- CsTlSn2Te6 [P1]: the RPA on the volume (on PBEsol's orbitals) RPA equilibrium volume 42.59 Å³/atom
- rock-salt barium selenide [Fm-3m]: the RPA on the volume (on PBEsol's orbitals) RPA equilibrium volume 35.96 Å³/atom; vs experiment: volume = 35.94 Å³/atom (diffraction)
- ZnBe2MoN4 [I-4]: the RPA on the volume (on PBEsol's orbitals) RPA equilibrium volume 9.90 Å³/atom
- tetragonal BrIORb4 [I4mm]: the RPA on the volume (on PBEsol's orbitals) RPA equilibrium volume 37.61 Å³/atom
- tetragonal Br2Cl4Cs2Sn [I4/mmm]: the RPA on the volume (on PBEsol's orbitals) RPA equilibrium volume 32.06 Å³/atom
- orthorhombic AsAt3Cd3 [Amm2]: the RPA on the volume (on PBEsol's orbitals) RPA equilibrium volume 38.00 Å³/atom
- wurtzite-derived zinc titanium nitride: the RPA on the volume (on PBEsol's orbitals) RPA equilibrium volume 12.18 Å³/atom
- open-framework silicon (Si24): the RPA on the volume (on PBEsol's orbitals) RPA equilibrium volume 21.76 Å³/atom; vs experiment: Si (Fd-3m): volume = 20.02 Å³/atom (298 K, diffraction)
- KLi2Br3 [P-4m2]: the RPA on the volume (on PBEsol's orbitals) RPA equilibrium volume 26.43 Å³/atom
- antifluorite lithium selenide [Fm-3m]: the RPA on the volume (on PBEsol's orbitals) RPA equilibrium volume 17.69 Å³/atom; vs experiment: volume = 18.05 Å³/atom (diffraction)
- rhombohedral Li7MgN3 [R-3m]: the RPA on the volume (on PBEsol's orbitals) RPA equilibrium volume 9.07 Å³/atom
- trigonal lithium hexafluorozirconate [P-31m]: the RPA on the volume (on PBEsol's orbitals) RPA equilibrium volume 11.02 Å³/atom; vs experiment: volume = 11.09 Å³/atom (diffraction)